Simulation summary

compound  space group  case  functional  remark  result  measured
Hf<sub>2</sub>MnNi<sub>3</sub>  R-3m, #166  spin arrangement: tetrahedral  DFT-PBEsol  -  density of states within about 0.4 eV of the Fermi level 0.995 states/eV per atom; largest spin moment on one atom 2.170 μB; energy relative to the parallel start 92.19 meV per Mn atom  -
Ta6CuP2  P-62m  -  DFT (LDA)  -  density of states within about 0.2 eV of the Fermi level 0.699 states/eV per atom  -
C<sub>8</sub>H<sub>9</sub>NS  P-1, #2  -  rVV10  -  volume 10.0 Å³ per atom  -
LiTiRhSn  F-43m, #216  -  DFT-HSE06  -  lowest optical phonon at the zone centre (negative if imaginary) 193.6 cm⁻¹  -
IrTi<sub>4</sub>Al<sub>5</sub>  P4/mmm, #123  -  HSEsol  -  density of states within about 0.2 eV of the Fermi level 0.543 states/eV per atom  -
alpha-TeO<sub>2</sub>  -  uniaxially strained by -1% along [001]  TM  -  volume 14.3 Å³ per atom  unstrained TeO2 (P41212): volume = 14.66 Å³/atom (diffraction)
RbMgAs  P4/nmm, #129  -  DFT-HSE06  -  elastic constant C33 30.76 GPa; elastic constant C44 12.63 GPa; Poisson's ratio (Hill average) 0.213; longitudinal speed of sound in a polycrystal 3.695 km/s; transverse speed of sound in a polycrystal 2.231 km/s; elastic Debye temperature 239.5 K  -
LaZnHfAs<sub>3</sub>  P2<sub>1</sub>/m, #11  -  PET-MAD-S 1.6 (machine-learned potential)  -  shear modulus (Hill average) 39.10 GPa; Young's modulus (Hill average) 98.60 GPa; Poisson's ratio (Hill average) 0.261; longitudinal speed of sound in a polycrystal 4.065 km/s; transverse speed of sound in a polycrystal 2.312 km/s; elastic Debye temperature 269.1 K  -
MgCd6ZnS8  P-42m  at 1 GPa  GLLB-SC  -  hole mass (harmonic mean over directions) 0.470 m_e  -
CoN  P-6m2, #187  -  DFT-r2SCAN  -  volume 7.9 Å³ per atom  -
Cd4ZnS4Te  Imm2  -  PET-OMAD-S (machine-learned potential)  -  formation energy -0.58 eV per atom  -
PtMnPb<sub>2</sub>O<sub>6</sub>  R-3, #148  -  DFT-HSE06  doubtful: it includes the strain energy of another functional's geometry  formation energy -0.95 eV per atom  -
CoNiAgAl3  I4/mmm  -  DFT-PBEsol  -  volume 13.0 Å³ per atom  -
CoPt<sub>2</sub>Ni<sub>5</sub>  I4/mmm, #139  uniaxially strained by -0.75% along [001]  OFR2  -  theoretical band gap 0.00 eV  -
Co<sub>3</sub>CuAl<sub>4</sub>  P3m1, #156  -  DFT-HSE06  -  density of states within about 0.2 eV of the Fermi level 0.256 states/eV per atom; spin polarisation near the Fermi level 21.01 %; largest spin moment on one atom 2.026 μB  -
HfSn<sub>4</sub>Se<sub>10</sub>  P-3m1, #164  +0.5% equibiaxial strain in (0001)  r²SCAN+rVV10  -  hole mass (harmonic mean over directions) 0.804 m_e  -